[DD-r2SCANH with spin-orbit coupling] Ge1 O8 Si3 (P3_221): computed band gap = 9.60 eV
[DD-r2SCANH with spin-orbit coupling] monoclinic double perovskite strontium yttrium niobate: computed band gap = 5.88 eV [measured: band gap = 3.9 eV (powder, diffuse reflectance)]